Simulation summary

PBE gives a neutral F interstitial in GeSi5N8 (space group Pm) (28-atom cell) (remark: doubtful: the run may have ended in a false, metastable or unconverged electronic or spin state) a calculated width of the largest electronic gap close to EF of 4.034 eV and a calculated gap between the highest occupied and lowest unoccupied levels of 0.000 eV.
PBE0 gives a neutral Se-on-Ge antisite (site 2 of 4) in Ge4SSe2Te (space group R3m) (32-atom cell) a calculated width of the largest electronic gap close to EF of 0.943 eV and a calculated gap between the highest occupied and lowest unoccupied levels of 0.943 eV.
In experiments on undoped PbSe0.5Te0.5 (alloy, Fm-3m), the band gap is 0.3 eV (300 K, optical gap). LDA predicts that the Te_i⁰ defect in monoclinic ordered PbSe0.5Te0.5 (space group Pm, No. 6) (24 atoms per supercell) has a calculated width of the largest electronic gap close to EF of 0.454 eV and a calculated gap between the highest occupied and lowest unoccupied levels of 0.454 eV.
PBE0 gives Si substituting for N in NaNO3 (space group R32) (1 in 9) a calculated width of the largest electronic gap close to EF of 3.740 eV, a calculated gap between the highest occupied and lowest unoccupied levels of 1.613 eV, a net spin magnetisation per cell of 1 μ_B and a largest local magnetic moment (spin contribution) of 0.302 μ_B.
HSE06 predicts that monoclinic BiCs (space group P21/c, No. 14) has a calculated width of the largest electronic gap close to EF of 0.730 eV and a calculated gap between the highest occupied and lowest unoccupied levels of 0.730 eV.
r²SCAN gives the Hg_Al defect in rhombohedral AlScCl6 (space group R-3, No. 148) (substitution level 1/4) a calculated width of the largest electronic gap close to EF of 2.832 eV and a calculated gap between the highest occupied and lowest unoccupied levels of 0.000 eV.
r²SCAN gives half-Heusler CoTiSb (space group F-43m, No. 216) a calculated width of the largest electronic gap close to EF of 1.181 eV and a calculated gap between the highest occupied and lowest unoccupied levels of 1.181 eV.
In experiments on Al0.25Ga0.75N (alloy, amorphous), the optical gap is 4.1 eV (film, from transmission cutoff near 300 nm, UV-visible transmission). r²SCAN gives Ga3AlN4 (space group P3m1) (under +3% of biaxial strain in the (0001) plane) a calculated width of the largest electronic gap close to EF of 2.431 eV and a calculated gap between the highest occupied and lowest unoccupied levels of 2.431 eV.